Calculated properties

PBE+D3(BJ) run on WMo3Se8 (space group P-6m2, hexagonal), +1.5% shear strain between [0001] and [11-20] finished: computed direct band gap = 1.366 eV
rev-vdW-DF2 run on Pb4Sb2S5Te2 (space group R-3m, rhombohedral), -0.8% uniaxial strain along [1-100] finished: computed direct band gap = 0.216 eV
HSE06@PBE run on Cs2Cd2Cl3Br3 (space group Pmm2, orthorhombic) finished: computed direct band gap = 2.169 eV
PBEsol run on monoclinic Ba2BiTaO6 finished: computed direct band gap = 2.435 eV; vs observed: Ba2BiTaO6 (R-3): band gap = 3.2 eV (film, 40 nm, optical absorption)
GW (G0W0 from PBE) run on GaAlAs2 (space group P-4m2, tetragonal), on the lattice of GaAlP2 finished: computed direct band gap = 1.823 eV
HSEsol run on ScInN2 (space group R-3m) finished: computed direct band gap = 3.428 eV
mBJ run on chalcopyrite MgSiP2 (space group I-42d), -1.5% biaxial strain in the (001) plane finished: computed direct band gap = 2.314 eV; vs observed: unstrained MgSiP2 (chalcopyrite, I-42d): band gap = 2.34 eV (UV-vis-NIR transmittance)
HSE06 run on CuAlTe2 (space group I-42d, tetragonal), +2.4% uniaxial strain along [110] finished: computed direct band gap = 1.872 eV; vs observed: unstrained CuAlTe2 (I-42d): band gap = 2.06 eV (approximate)